Hf2SiGeO8 (space group Cmmm) by hybrid DFT (HSE06) -> computed Eg (direct) 3.355 eV, harmonic mean of the directional hole effective masses 1.629 m₀
InSe, sheet by PBE0@PBE -> computed Eg (direct) 2.939 eV
CaAg2Cl4 (space group C2/m) by DFT (r2SCAN) -> computed Eg (direct) 2.877 eV
Ge3Bi2Te6 (space group R-3m), +3.6% shear strain between [1-100] and [0001] by hybrid DFT (HSE06) -> computed Eg (direct) 1.011 eV; vs measured: unstrained Ge3Bi2Te6 (R-3m): band gap = 0.24 eV (0 K, intrinsic conductivity against temperature)
BiLi9Sb2 (space group Immm), +1.5% biaxial strain in the (001) plane, other dimensions held by DD-r2SCANH -> computed Eg (direct) 1.577 eV
CaZrSeO6 (space group P312) by optB88-vdW -> computed Eg (direct) 2.184 eV
FeO4 (space group I-42m), on the lattice of RuO4 by r2SCAN+D3(BJ) -> computed Eg (direct) 1.142 eV
wurtzite-kesterite ZnAg2SiS4, at 3 GPa by DFT (r2SCAN) -> computed Eg (direct) 2.491 eV; vs measured: ZnAg2SiS4 (monoclinic, Pc) at ambient pressure: band gap = 3.28 eV (direct)
AlGa4InAs6 (space group Pmm2), on the lattice of InGa4AlP6 by hybrid DFT (HSE06) -> computed Eg (direct) 1.888 eV, optical transition energy (median) 5.404 eV
H4CdO2F2 (space group C2/m), on the lattice of H4NiO2F2 by hybrid DFT (HSE06) -> computed Eg (direct) 5.872 eV
Li2SiSO6 (space group R3) by hybrid DFT (HSE06) -> computed Eg (direct) 7.456 eV, harmonic mean of the directional hole effective masses 3.199 m₀, VRH shear modulus G 69.65 GPa, isotropic Young's modulus in the Voigt–Reuss–Hill (VRH) scheme 174.9 GPa, elastic stiffness constant C11 429.4 GPa, elastic stiffness constant C12 128.2 GPa
2H-copper(I) aluminate (space group P63/mmc), +1.5% biaxial strain in the (10-10) plane, other dimensions held by HSEsol -> computed Eg (direct) 3.929 eV
Al6C3N2 (space group R-3m) by hybrid DFT (HSE06) -> computed Eg (direct) 1.270 eV
ScGeBiTe4, 2D sheet, +1.5% biaxial strain in its plane by GLLB-SC -> computed Eg (direct) 1.505 eV
GaAlAu2SSe3 (space group P1) by rSCAN -> computed Eg (direct) 2.007 eV
scotlandite (lead(II) sulfite) by HSE06@PBE -> computed Eg (direct) 4.363 eV